{"compound": "Ni5Ba6O15", "space_group": "#155", "method": "MACE-MPA-0 (machine-learned potential)", "average volume per atom [Å^3/atom]": 14}
{"compound": "Ga4Fe5Mn", "space_group": "#123", "method": "GGA-PBEsol", "average volume per atom [Å^3/atom]": 11}
{"compound": "TaGe2", "space_group": "#62", "method": "r²SCAN", "average volume per atom [Å^3/atom]": 17, "expt.": "TaGe2 (P6222): volume 15.79 Å³/atom (diffraction)"}
{"compound": "GaAlS2Te", "space_group": "#44", "method": "GGA-PBEsol", "average volume per atom [Å^3/atom]": 25}
{"compound": "SnLa3O2", "space_group": "#139", "method": "AM05", "average volume per atom [Å^3/atom]": 23}
{"compound": "K2InBiI6", "space_group": "R3", "method": "HSE", "average volume per atom [Å^3/atom]": 48}
{"compound": "hexagonal WC", "space_group": "#187", "method": "GGA-PBEsol", "average volume per atom [Å^3/atom]": 10, "expt.": "volume 10.32 Å³/atom (diffraction)"}
{"compound": "HgPb4S5", "space_group": "#139", "method": "r²SCAN", "average volume per atom [Å^3/atom]": 26}
{"compound": "Ga4CoPtSc2", "space_group": "#38", "method": "r²SCAN", "average volume per atom [Å^3/atom]": 16}
{"compound": "MgCd5STe5", "space_group": "#25", "method": "r²SCAN", "average volume per atom [Å^3/atom]": 33}
{"compound": "AlB5N6", "space_group": "#156", "system": "at 3 GPa", "method": "PET-OMat-S (machine-learned potential)", "average volume per atom [Å^3/atom]": 7}
{"compound": "GaAl6ScAs8", "space_group": "#156", "method": "HSE", "average volume per atom [Å^3/atom]": 24}
{"compound": "Pd3Te8", "space_group": "R-3", "system": "at 4 GPa", "method": "MACE-MPA-0 (machine-learned potential)", "average volume per atom [Å^3/atom]": 24}
{"compound": "IrLi2Br2Cl4", "space_group": "#2", "system": "biaxially strained by +1% in the (001) plane", "method": "r²SCAN+D3(BJ)", "average volume per atom [Å^3/atom]": 22}
{"compound": "TiAlO3", "space_group": "Pnma", "method": "r²SCAN", "average volume per atom [Å^3/atom]": 9}
{"compound": "RuNiAl2", "space_group": "P4/mmm", "system": "+2% biaxial strain in the (100) plane", "method": "GGA-PBEsol", "average volume per atom [Å^3/atom]": 13}
{"compound": "BiF3", "space_group": "#194", "system": "at 10 GPa", "method": "PBEsol+D3(BJ)", "average volume per atom [Å^3/atom]": 12, "expt.": "BiF3 (Fm-3m) at ambient pressure: volume 12.10 Å³/atom (295 K, diffraction)"}
{"compound": "C4H4As8", "space_group": "#14", "system": "at 6 GPa", "method": "r²SCAN+D3(BJ)", "average volume per atom [Å^3/atom]": 14}
{"compound": "Bi2Se2Te", "space_group": "#160", "system": "biaxially strained by +3% in the (0001) plane", "method": "rev-vdW-DF2", "average volume per atom [Å^3/atom]": 32, "expt.": "unstrained Bi2Se2Te (R-3m): volume 29.43 Å³/atom (diffraction)"}
{"compound": "FeNaP", "space_group": "#129", "method": "vdW-DF-cx", "average volume per atom [Å^3/atom]": 16}
{"compound": "RhMgCa2O6", "space_group": "#148", "method": "r²SCAN", "average volume per atom [Å^3/atom]": 11}
{"compound": "Ti2ZrBa3O9", "space_group": "#25", "system": "at 6 GPa", "method": "r²SCAN", "average volume per atom [Å^3/atom]": 13}
{"compound": "In6AsP5", "space_group": "P31m", "method": "PET-MAD-S 1.6 (machine-learned potential)", "average volume per atom [Å^3/atom]": 26}
{"compound": "OsTaTi2", "space_group": "#123", "method": "MACE-MPA-0 (machine-learned potential)", "average volume per atom [Å^3/atom]": 16}
{"compound": "PdS6Br2", "space_group": "#2", "system": "uniaxial strain ε = -0.5% along [001]", "method": "rev-vdW-DF2", "average volume per atom [Å^3/atom]": 23}
{"compound": "Sc4As2SbSe", "space_group": "P2/m", "system": "+1.2% biaxial strain in the (001) plane", "method": "PET-OMat-S (machine-learned potential)", "average volume per atom [Å^3/atom]": 22}
{"compound": "TiPd7", "space_group": "Fm-3m", "system": "at 3 GPa", "method": "HSE", "average volume per atom [Å^3/atom]": 15}
{"compound": "NiCo3Zr2Si4", "space_group": "#21", "method": "r²SCAN", "average volume per atom [Å^3/atom]": 13}
{"compound": "CoPt7", "space_group": "Fm-3m", "method": "GGA-PBEsol", "average volume per atom [Å^3/atom]": 15}
{"compound": "rhombohedral BiBa2SbO6", "method": "vdW-DF2", "average volume per atom [Å^3/atom]": 17, "expt.": "volume 15.66 Å³/atom (diffraction)"}
{"compound": "BiFeBa2O6", "space_group": "#225", "method": "AM05", "remark": "not the ground state", "average volume per atom [Å^3/atom]": 14}
{"compound": "MgCd3Te4", "space_group": "I-42m", "system": "-0.75% biaxial strain in the (110) plane", "method": "HSE", "average volume per atom [Å^3/atom]": 35}